{"compound": "AgInSn", "space_group": "#46", "method": "vdW-DF-C09", "E_form [eV per atom]": 0.0}
{"compound": "Cu₂S₃", "space_group": "#43", "method": "DFT-PBEsol", "calculated lowest direct band-gap energy E_dir [eV]": 0.735}
{"compound": "YScO3", "space_group": "R3c", "method": "DD-r²SCANH", "calculated bandgap energy [eV]": 7.3, "experimental value": "YScO3 (amorphous): band gap 6.0 eV (film)"}
{"compound": "BaCuSn", "space_group": "#194", "method": "HSEsol+SOC", "calculated bandgap energy [eV]": 0.0}
{"compound": "Ag₂ZnSn", "space_group": "#119", "method": "DFT-r2SCAN", "ρλ perpendicular to the c-axis [10⁻¹⁶ Ω m²]": 9.433}
{"compound": "MnZn₆CoN₂", "space_group": "#139", "method": "DFT-r2SCAN", "remark": "doubtful: the cell isn't fully relaxed", "calculated bandgap energy [eV]": 0.0}
{"compound": "Pt₃Ni₂In", "space_group": "#123", "system": "on the lattice of Pt3Ni2Au", "method": "DFT-r2SCAN", "DOS within ~0.2 eV of EF [states/eV per atom]": 0.800, "spin polarization around the Fermi energy [%]": -59.68, "largest single-site spin moment (m_max) [Bohr magnetons]": 0.953}
{"compound": "Pb2SeTe", "space_group": "P4/nmm", "method": "DFT-HSE06", "unit-cell parameter a [Å]": 4.496, "lattice parameter c [Å]": 12.70, "mass per unit volume [g/cm³]": 8.037, "mean nearest-neighbour distance [Å]": 3.097, "distance from tellurium to the closest atom in its first coordination shell [Å]": 3.181, "longest Te bond length in the first coordination shell [Å]": 3.307}
{"compound": "Ge4S2Se5Te", "space_group": "P3m1", "method": "BEEF-vdW", "average volume per atom [Å³ per atom]": 25}
{"compound": "BaGa", "space_group": "#63", "method": "DFT-HSE06", "calculated bandgap energy [eV]": 0.0}
{"compound": "Na₂PtF₆", "space_group": "#225", "method": "vdW-DF2", "bulk modulus B [GPa]": 40}
{"compound": "TiSi₃C₄", "space_group": "#38", "method": "DFT-PBEsol", "bulk modulus B [GPa]": 203}
{"compound": "Ti₂InAl", "space_group": "#123", "method": "DFT-r2SCAN", "unit-cell parameter a [Å]": 2.895, "lattice parameter c [Å]": 8.343, "mass per unit volume [g/cm³]": 5.639, "mean nearest-neighbour distance [Å]": 2.827}
{"compound": "LiLuC₂O₆", "space_group": "#148", "system": "+2.4% uniaxial strain along [0001]", "method": "DFT-r2SCAN", "remark": "without LO-TO splitting", "ω_max(Γ) [cm^-1]": 1444}
{"compound": "BiSeBr", "space_group": "#186", "system": "+2.25% biaxial strain in the (0001) plane", "method": "HSE06+D3", "calculated lowest direct band-gap energy E_dir [eV]": 1.989, "total energy per atom referenced to zero strain [meV per atom]": 6.395, "mean biaxial stress (tension positive) [GPa]": 1.409, "experimental value": "BiSeBr (Pnma): smallest direct gap 1.54 eV (film, room-temperature photoluminescence peak)"}
{"compound": "MgNiP", "space_group": "#187", "method": "SevenNet-0 (machine-learned potential)", "average volume per atom [Å³ per atom]": 15}